First-principles data

We ran GFN1-xTB (tight binding) on tetragonal ordered AlP₀.₈As₀.₂ (I4̄m2) (-1.2% uniaxial strain along [100]) and found that its volume is 21 A^3/atom.
We ran DFT-LDA on cubic GaGeRu (F4̄3m) and found that its volume is 16 A^3/atom.
We ran DFT (PBEsol) on orthorhombic ordered Sc₀.₈Al₀.₂N (Immm) and found that its volume is 11 A^3/atom.
When trigonal Hf₂Se₄Te₂Zr (P3m1) (at 2 GPa) is calculated with r²SCAN+rVV10, the volume is 26 A^3/atom.
We ran r²SCAN+rVV10 on rhombohedral tin(II) iodide (SnI₂) (R3̄m) and found that its volume is 41 A^3/atom.
When tetragonal ordered In₀.₂₅Ga₀.₅Al₀.₂₅Sb (I4̄) is calculated with vdW-DF-cx, the volume is 31 A^3/atom.
When tetragonal In₂Mg (I4/mcm) is calculated with DFT (PBEsol), the volume is 24 A^3/atom.
When orthorhombic Al₄Rh₃Ru (Pmmm) is calculated with r2SCAN meta-GGA, the volume is 13 A^3/atom.
We ran AM05 on orthorhombic lead diselenide (PbSe₂) (Pnnm) and found that its volume is 32 A^3/atom.
We ran vdW-DF3-opt2 on hexagonal AgPd₂Zn₆ (P6̄2m) and found that its volume is 15 A^3/atom.
When hexagonal nitrogen (N) (P6₃/mmc) (+4.5% uniaxial strain along [11-20]) is calculated with rev-vdW-DF2 (remark: doubtful: two programs disagree under rev-vdW-DF2), the volume is 22 A^3/atom.
When Pd2Si (P-62m) is calculated with r²SCAN+rVV10, the volume is 14 A^3/atom. In the lab, Pd2Si (P-62m) shows a volume of 13.94 Å³/atom (diffraction).
We ran PET-OMAD-S (machine-learned potential) on hexagonal GeRhTi (P6₃/mmc) and found that its volume is 14 A^3/atom.
We ran HSE06 hybrid DFT on rhombohedral AuBaH₃ (R3m) and found that its volume is 16 A^3/atom.
When orthorhombic osmium monoboride (OsB) (Immm) is calculated with r²SCAN+SOC, the volume is 10 A^3/atom.
When cubic mercury telluride (HgTe) (F4̄3m) (+1% uniaxial strain along [111]) is calculated with optPBE-vdW, the volume is 38 A^3/atom. As measured, unstrained HgTe (F-43m) has a volume of 34.01 Å³/atom (diffraction).